Task: estimate the r²SCAN+rVV10 result for monoclinic InS (C2/m) (under biaxial strain of -1% in the (001) plane) (remark: without LO-TO splitting).
Answer: maximum zone-center phonon frequency (no LO-TO splitting) 306 cm^-1
Measurements on unstrained InS (Pnnm) find a highest zone-centre phonon of 317.6 cm⁻¹ (single crystal, 300 K, Raman scattering).

Task: estimate the r2SCAN meta-GGA result for tetragonal TiHfSr₃O₇ (I4mm) (under biaxial strain of -2% in the (110) plane).
Answer: (110) out-of-plane strain 1.402 %